r²SCAN run on Tl2Ba2CaCu2O8 (No. 139) finished: spin magnetic moment of Cu = 0.44 μB
OFR2 run on ErPdSb (F-43m) finished: formation energy per atom = -1.2 eV atom⁻¹
PBE run on ThSi2-type BaGe2 finished: average volume per atom = 29 Å^3/atom; vs measured: volume 27.93 Å³/atom (diffraction)
BEEF-vdW, with its ensemble's spread run on MgCu2 (Fd-3m) finished: formation energy per atom = -0.1 eV atom⁻¹; vs measured: formation enthalpy -35.1 kJ/mol (cubic, 298 K)
optB88-vdW run on monazite NdPO4 finished: lattice parameter a = 6.444 Å, lattice parameter b = 6.999 Å, lattice constant c = 8.179 Å, beta = 126.32 deg; vs measured: b = 6.956 Å (powder X-ray diffraction, on the paper's own axes)
revPBE run on Fe3Al2Si3O12 (Ia-3d) finished: lattice parameter a = 11.724 Å; vs measured: a = 11.526 Å (almandine)
optB88-vdW run on Bi2CdS4 (C2/m) finished: average volume per atom = 25 Å^3/atom
BLYP run on Bi2O2Se (No. 139) finished: lattice parameter a = 3.990 Å, lattice constant c = 12.757 Å; vs measured: a = 3.89 Å (body-centred tetragonal layered, X-ray diffraction)
r2SCANh run on tetragonal Na3PS4 (No. 114) (remark: the highest of several in any direction) finished: longitudinal-optical (LO) phonon frequency at the Brillouin zone center = 574 1/cm
revTPSS run on orthorhombic BaCO3 (No. 62) finished: average volume per atom = 15 Å^3/atom; vs measured: volume 15.19 Å³/atom (diffraction)
BLYP run on yttrium gallium garnet (Y3Ga5O12) finished: optical dielectric constant = 4.13; vs measured: electronic permittivity 3.72 (garnet)
BEEF-vdW run on CrF2 (P21/c) finished: magnetic moment = 1.3 μB per atom
PBE0 run on defect chalcopyrite CdGa2S4 finished: average volume per atom = 23 Å^3/atom; vs measured: volume 22.37 Å³/atom (diffraction)
PBEsol run on hexagonal CdSe finished: single-crystal elastic constant C33 = 82.0 GPa, single-crystal elastic constant C44 = 12.9 GPa, single-crystal elastic constant C66 = 14.3 GPa; vs measured: C33 83.6 GPa (hexagonal, single crystal, constant electric field), C44 13.2 GPa (at room temperature, on a single crystal), C66 14.3 GPa
revPBE+D3 run on TiRh (P4/mmm) finished: spin magnetic moment of Ti = 0.00 μB
r²SCAN run on red bronze KMo3O9 (C2/m) finished: E_coh = 5.49 eV atom⁻¹
r²SCAN run on Tl2Te3 (Cc) finished: theoretical band gap = 0.6 eV; vs measured: Tl2Te3 (C2/c): band gap 0.7 eV
r2SCANh run on sulvanite (Cu3VS4), on the r2SCAN structure finished: theoretical Eg^dir = 2.20 eV
HSE06+D3 run on filled skutterudite PrFe4P12 finished: single-crystal elastic constant C33 = 393 GPa, single-crystal elastic constant C44 = 137 GPa, single-crystal elastic constant C66 = 137 GPa
HSE06+D3 run on LaPO4 (No. 14) finished: static dielectric constant ε0 = 11; vs measured: static permittivity 11.1 (ceramic, at microwave frequency)
r2SCAN+U run on alpha-MnSO4 finished: average volume per atom = 12 Å^3/atom; vs measured: volume 12.09 Å³/atom (diffraction)
r2SCAN0 run on alpha-VIr (No. 65) (remark: in its own antiferromagnetic order) finished: magnetic moment = 0.0 μB per atom
optB86b-vdW run on chalcopyrite CuGaTe2 finished: bulk modulus B0 = 51 GPa; vs measured: bulk modulus 44 GPa (chalcopyrite)
PBE run on alpha-PdSn2 finished: average volume per atom = 23 Å^3/atom; vs measured: volume 21.37 Å³/atom (diffraction)